Computed values

According to PET-OMat-S (machine-learned potential), Nb4AlC3 MAX phase (-1.5% uniaxial strain parallel to [1-100]) has an atomic volume of 13 Å³/atom.
According to r²SCAN, SiGe (P63/mmc) has an atomic volume of 18 Å³/atom.
According to CHGNet 0.3.0+D3(BJ) (machine-learned potential), ScAl3O6 (Cm, #8) (-0.5% equibiaxial strain in (100)) has an atomic volume of 10 Å³/atom.
At the PET-MAD-S 1.6 (machine-learned potential) level, Sb3Ga4As7 (R3m, #160) (remark: doubtful: the cells may differ in a second way, such as a distortion that only some of them made, so their differences needn't come from the stated change) shows an atomic volume of 25 Å³/atom.
According to GGA-PBE, tetragonal Ruddlesden-Popper Sr3Hf2O7 (I4/mmm) (at 2.5 GPa) has an atomic volume of 15 Å³/atom.
According to GGA-PBE, thiospinel ZnCr2S4 (-1.5% uniaxial strain parallel to [001]) has an atomic volume of 18 Å³/atom. As measured, unstrained ZnCr2S4 (Fd-3m) has a volume of 17.78 Å³/atom (diffraction).
At the GGA-PBEsol level, Ta4Ag (I4/mmm, #139) shows an atomic volume of 18 Å³/atom.
At the MACE-MPA-0 (machine-learned potential) level, Sr2CoMnO5 (P4/mmm, #123) (+1.2% uniaxial strain parallel to [001]) shows an atomic volume of 13 Å³/atom.
According to MACE-MPA-0 (machine-learned potential), NiCu3As2 (P-4m2, #115) has an atomic volume of 14 Å³/atom.
At the rigid-ion Morse (force field) level, Nd2NiO4 (Fmmm, #69) (under 5 GPa) shows an atomic volume of 13 Å³/atom. Experimentally, Nd2NiO4 (Cmce) at ambient pressure has a volume of 13.00 Å³/atom (diffraction).
At the GFN1-xTB (tight binding) level, In6P5Sb (Cm, #8) (-0.5% uniaxial strain parallel to [100]) shows an atomic volume of 28 Å³/atom.
At the PET-OMAD-S (machine-learned potential) level, matlockite-type BaFCl (P4/nmm, #129) (-0.5% uniaxial strain parallel to [110]) shows an atomic volume of 23 Å³/atom. Experimentally, unstrained BaFCl (P4/nmm) has a volume of 23.25 Å³/atom (diffraction).
According to PBE+U, Eu2Y4Ag5Ga17 (C2/m, #12) has an atomic volume of 20 Å³/atom.
According to r²SCAN, TiNiSi2 (P4/mmm, #123) has an atomic volume of 13 Å³/atom.
At the SevenNet-l3i5 (machine-learned potential) level, CsPbCl3 (R3m) (-0.5% biaxial strain in the (0001) plane) (remark: doubtful) shows an atomic volume of 38 Å³/atom. Experimentally, unstrained CsPbCl3 (Pm-3m) has a volume of 35.22 Å³/atom (diffraction).
According to PET-OMat-S (machine-learned potential), CsHf2P2 (I4/mmm, #139) has an atomic volume of 31 Å³/atom.
According to GGA-PBEsol, rock-salt BaS (Fm-3m, #225) has an atomic volume of 32 Å³/atom. In experiments on it, the volume is 32.58 Å³/atom (diffraction).
According to MACE-MPA-0 (machine-learned potential), Sc5InN6 (P2/m) (+0.8% biaxial strain in the (001) plane) has an atomic volume of 12 Å³/atom.
According to PET-OMAD-S (machine-learned potential), Ti2TaNbRu4 (P4/mmm, #123) (-1% uniaxial strain parallel to [110]) has an atomic volume of 15 Å³/atom.
According to GGA-PBEsol, CdSiAs2 (R3m, #160) (-2.4% equibiaxial strain in (0001)) has an atomic volume of 24 Å³/atom.
At the GGA-PBE level, ScAlO3 (Cm, #8) shows an atomic volume of 11 Å³/atom. In the lab, ScAlO3 (Pnma) shows a volume of 9.30 Å³/atom (diffraction).
At the GGA-PBEsol level, Ga4Al2N3P3 (P3m1, #156) (-1% equibiaxial strain in (0001)) shows an atomic volume of 15 Å³/atom.
According to GGA-PBEsol, SrBi (Cmcm, #63) has an atomic volume of 36 Å³/atom.
At the PW91 level, InGaAl2As3Sb (P2_1, #4) (under 4.5 GPa) shows an atomic volume of 25 Å³/atom.
According to GGA-PBEsol, KLaNbRuO6 (F-43m, #216) (+3% uniaxial strain parallel to [111]) has an atomic volume of 12 Å³/atom.
At the GGA-PBEsol level, Ga6As3PSb2 (P1, #1) (+3% equibiaxial strain in (001)) shows an atomic volume of 25 Å³/atom.
According to SevenNet-0 (machine-learned potential), Y2TaNbO8 (P2, #3) (+1.5% uniaxial strain parallel to [010]) has an atomic volume of 13 Å³/atom.
According to GGA-PBE, Te-I has an atomic volume of 35 Å³/atom. Experiment gives Te (P3121) a volume of 34.00 Å³/atom (diffraction).
According to SevenNet-l3i5 (machine-learned potential), Zr2HfN3 (Immm) has an atomic volume of 12 Å³/atom.
At the revPBE level, Cs2AgInCl6 double perovskite shows an atomic volume of 32 Å³/atom. Experimentally, Cs2AgInCl6 (Fm-3m) has a volume of 28.68 Å³/atom (213 K, diffraction).
At the MACE-MPA-0+D3(BJ) (machine-learned potential) level, MgCu2SnTe4 (I-4, #82) (-1% uniaxial strain parallel to [001]) shows an atomic volume of 29 Å³/atom.
According to GGA-PBEsol, Fe3Ni (Fm-3m, #225) (under 9 GPa) has an atomic volume of 11 Å³/atom.